Calculated properties

formula & symmetry & case & method & remark & result & observed \\
\hline
In7P4As3 & Cm, monoclinic & +2.4% biaxial strain in the (001) plane & GFN1-xTB (tight binding) & - & strain energy E_s 9.404 meV per atom; average in-plane normal stress (+ tensile, − compressive) 2.315 GPa & - \\
In2YAlN4 & Cm & - & revPBE & doubtful: it includes the strain energy of another functional's geometry & ΔH_f -0.44 eV/atom & - \\
ordered InGa0.5Al0.5Se3 & P-6m2, hexagonal & - & PW91 & - & average volume per atom 25.4 Å³/atom & - \\
Cu2InAlO4 & P2/m & - & r²SCAN & - & ΔH_f -1.78 eV/atom & - \\
Ba2AuSbS4 & Pmmm & - & PET-OMAD-S (machine-learned potential) & - & ΔH_f -0.94 eV/atom & - \\
defect chalcopyrite CdAl2Se4 & I-4 & +2.4% biaxial strain in the (001) plane & PBE0@PBE & - & theoretical minimum direct band gap 3.597 eV & unstrained CdAl2Se4 (I-4): band gap = 3.08 eV (13 K, optical energy gap) \\
Fe2CoPtB4 & Pm, monoclinic & - & GGA-PBEsol & - & D(E) averaged from about 0.2 eV below to about 0.2 eV above E_F 0.519 states/eV per atom; spin polarization around the Fermi energy -50.19 %; maximum site-projected spin moment 1.066 μ_B & - \\
NbGe & Fm-3m, cubic & - & PET-MAD-S 1.6 (machine-learned potential) & - & isotropic aggregate V_P 4.785 km/s; polycrystalline transverse sound velocity 2.244 km/s; Debye temperature from elastic constants 287.0 K & - \\